formula; space group; case; functional; remark; result; observed
BaO6SrTi2; I4mm; -; GGA-PBE; doubtful: the cell's symmetry or starting geometry may have kept it from a lower structure; mean atomic volume 12.9 Å3/atom; -
Nb2Se7TeW2; Pm; -; PBE+D3(BJ); -; electronic density of states near the Fermi level (within about 0.4 eV) 0.471 states/eV per atom; -
Cu2OSe; P-6m2; -; GGA-PBE; -; ΔH_f -0.07 eV/atom; -
BiNbO6Pb2; Pmm2; under an applied pressure of 4 GPa; GGA-PBEsol; -; electron effective mass 0.47 m0; -
CsH3Mo; Pm-3m; -; GGA-PBEsol; -; softest optical mode frequency at q = 0 (negative if unstable) 123.8 cm-1; -
Fe2MoO6; P4_2/mnm; -; PBE+U; -; magnetic moment 0.00 μB per atom; -
Al7As4Sb3; R3m; under biaxial strain of +0.5% in the (0001) plane; PET-OMAD-S (machine-learned potential); -; "strain energy 0.446 meV atom⁻¹; direction-averaged in-plane stress σ_ip (positive for tension) 0.576 GPa"; -
Hg2O3Te; Pma2; under an applied pressure of 1 GPa; r²SCAN+D3(BJ); -; calculated direct gap E_g,dir 2.548 eV; -
double perovskite Br6Cs2CuIn; -; -; MACE-MPA-0 (machine-learned potential); -; mean atomic volume 32.9 Å3/atom; -
MnP-type NiSi; Pnma; -; r²SCAN; -; mean atomic volume 11.9 Å3/atom; volume = 12.15 Å³/atom (diffraction)
HfN8Si5; I-4; fixed GeSi5N8 cell; GGA-PBEsol; -; "average nearest-neighbor distance 1.728 Å; avg. NN distance at the Hf site (4 neighbors) 1.947 Å"; -
α-PbO2-type O2Ti; -; under biaxial strain of +1% in the (010) plane; Buckingham (force field); -; mean atomic volume 10.1 Å3/atom; unstrained O2Ti (P42/mnm): volume = 10.39 Å³/atom (diffraction)
Al3As3In2N2; R3m; under an applied pressure of 2 GPa; GGA-PBEsol; -; calculated band gap 0.00 eV; -
KSbV2O8; R-3; -; PET-OMat-S (machine-learned potential); -; "elastic constant C44 18.17 GPa; polycrystalline Poisson's ratio ν (Hill average) 0.040; polycrystalline longitudinal elastic wave velocity v_l 3.994 km s⁻¹; aggregate shear-wave velocity V_S 2.764 km s⁻¹; Debye temperature derived from elastic moduli 349.3 K"; -
MnO2S2V; Pm; under an applied pressure of 12 GPa; GGA-PBE; -; "electronic density of states near the Fermi level (within about 0.2 eV) 0.576 states/eV per atom; spin polarisation in the vicinity of the Fermi level -40.92 %; max. atomic spin moment m_s 1.928 Bohr magnetons"; -
cubic perovskite CsI3Sn; -; uniaxial strain ∥ [111]: -1.2%; MACE-MPA-0 (machine-learned potential); -; "strain energy 0.270 meV atom⁻¹; stress along the uniaxial loading direction (positive for tension) -0.145 GPa"; -
Hf3O8Ti; Amm2; -; GGA-PBEsol; -; "lattice parameter a 3.522 Å; unit-cell parameter b 7.036 Å; lattice parameter c 10.33 Å; ρ 9.229 g/cm^3; average nearest-neighbor distance 1.998 Å"; -
SSeW; Cm; under biaxial strain of -1.6% in the (100) plane; PBE+D3(BJ); -; "harmonic mean of the directional hole effective masses 0.846 m0; strain energy 8.317 meV atom⁻¹; direction-averaged in-plane stress σ_ip (positive for tension) -4.493 GPa"; -
MoS4Se4W3; Pm; -; PBE+D3(BJ); doubtful; electron effective mass 0.63 m0; -
open-framework Si (Si24); Cmcm; (001) plane strained biaxially by -2.25%, remaining dimensions unchanged; HSE; -; calculated direct gap E_g,dir 1.069 eV; unstrained Si (Cmcm): smallest direct gap = 1.39 eV (powder, optical absorption edge)
Mg2SSe; Cm; -; PET-OMAD-S (machine-learned potential); -; ΔH_f -1.32 eV/atom; -
As2Cl2CrV; P-6m2; uniaxial strain ∥ [11-20]: -0.5%; DFT-LDA; doubtful; calculated band gap 0.00 eV; -
GePt; R-3m; fixed SnGe cell; GGA-PBE; -; "electronic density of states near the Fermi level (within about 0.2 eV) 1.351 states/eV per atom; avg. Fermi velocity v_F 2.545 10⁵ m/s"; -
Pt2S2SeTe; Cm; uniaxial strain ∥ [100]: -3%; DFT-LDA; -; "electronic density of states near the Fermi level (within about 0.2 eV) 0.232 states/eV per atom; strain energy 4.909 meV atom⁻¹"; -